formula; space group; system; method; remark; result; expt.
Ni5Ta; F-43m; -2.4% uniaxial deformation along [111]; DFT-PBEsol; -; lowest ω_opt(Γ) (< 0 if imaginary) 94.86 1/cm; -
SnTi3; Pm-3m; -; DFT-r2SCAN; -; "cell parameter a 4.155 angstrom; density 6.073 g cm⁻³; avg. NN distance rNN 2.938 angstrom; shortest bond length from Sn to its first coordination sphere 2.938 angstrom; maximum first-shell Sn–neighbour separation r_max 2.938 angstrom"; SnTi3 (P63/mmc): density = 6 g/cm³
α-zirconium monosilicide; Pnma; -; WC; -; density of states within about 0.2 eV of the Fermi energy 0.266 states/eV per atom; -
InCsS2; C2/c; -; DD-r2SCANH+SOC; -; computed smallest direct gap 4.635 eV; -
In5NP3As; Imm2; -2% uniaxial strain along [100]; DFT-r2SCAN; -; lowest ω_opt(Γ) (< 0 if imaginary) 46.05 1/cm; -
Rh2TiGe2; I4/mmm; (001)-plane biaxial strain: +1%; DFT-PBEsol; without LO-TO splitting; highest phonon wavenumber at q = 0 (without LO–TO splitting) 345 1/cm; -
LiAu3La4; P4/mmm; -; vdW-DF3-opt1; -; formation energy per atom -0.56 eV/atom; -
AlCoPtTi; F-43m; -; PET-OMat-S (machine-learned potential); not the ground state; "isotropic shear modulus μ (Hill approximation) 67.43 GPa; Young's modulus (Voigt–Reuss–Hill average) 178.9 GPa; C11 224.1 GPa; C12 146.3 GPa; C44 97.40 GPa; VRH Poisson's ratio 0.327"; -
HgCs2Se; Fm-3m; -; vdW-DF2; without LO-TO splitting; highest phonon wavenumber at q = 0 (without LO–TO splitting) 74 1/cm; -
manganese thiogallate; I-4; (001)-plane biaxial strain: -1.5%; r2SCAN+rVV10; -; "maximum site-projected spin moment 4.312 μB; energy difference ΔE with respect to the unstrained lattice 1.618 meV/atom; mean in-plane stress σ∥ (positive = tensile) -0.822 GPa"; -
β-beryllium oxide; -; (110)-plane biaxial strain: -2%; PET-OMat-S (machine-learned potential); -; volume 7.1 Å³/atom; unstrained BeO (P42/mnm): volume = 6.97 Å³/atom (diffraction)
Ge5Si3; P-4m2; -; DFT-HSE06; -; computed smallest direct gap 1.032 eV; -
TiZr4NbN6; P4mm; -; DFT-PBEsol; -; B0 278 GPa; -
rhombohedral ZnIn2S4; R3m; +1.5% biaxial strain in the (0001) plane; optB88-vdW+U; -; "energy difference ΔE with respect to the unstrained lattice 3.501 meV/atom; mean in-plane stress σ∥ (positive = tensile) 1.639 GPa"; -
Zr3NiO; Cmcm; +1.5% biaxial strain in the (010) plane; DFT-r2SCAN; -; "maximum first-shell O–neighbour separation r_max 2.343 angstrom; strain component in the direction normal to (010) -1.201 %"; -
BaGa; R-3m; -; DFT (LDA); -; lowest ω_opt(Γ) (< 0 if imaginary) 31.80 1/cm; -
Sn2Zn2CaSr; P3m1; -; DFT-PBEsol; -; lowest ω_opt(Γ) (< 0 if imaginary) 68.61 1/cm; -
potassium aurate; C2/m; -; SevenNet-l3i5+D3(BJ) (machine-learned potential); -; volume 16.9 Å³/atom; KAuO2 (Pmmm): volume = 15.75 Å³/atom (diffraction)
TiW2Nb2Ta; Cmmm; -; DFT-HSE06; -; lowest ω_opt(Γ) (< 0 if imaginary) -40.68 1/cm; -
Pd2CaGeSi; I4mm; -; r2SCAN+D3(BJ)-ATM; -; density of states within about 0.2 eV of the Fermi energy 0.494 states/eV per atom; -
CdAg2GeSe3Te; Cm; (010)-plane biaxial strain: +1.6%; DFT-r2SCAN; -; volume 28.2 Å³/atom; -
GaSBr; C2/m; keeping the AlSBr lattice; DD-PBE0; -; computed E_gap 4.35 eV; -
PbCa4Te5; I4/mmm; under +3.6% shear between [100] and [001]; DFT-PBEsol; without LO-TO splitting; highest phonon wavenumber at q = 0 (without LO–TO splitting) 185 1/cm; -
BiBeLi; P6_3mc; -; PBE0; -; computed smallest direct gap 1.866 eV; -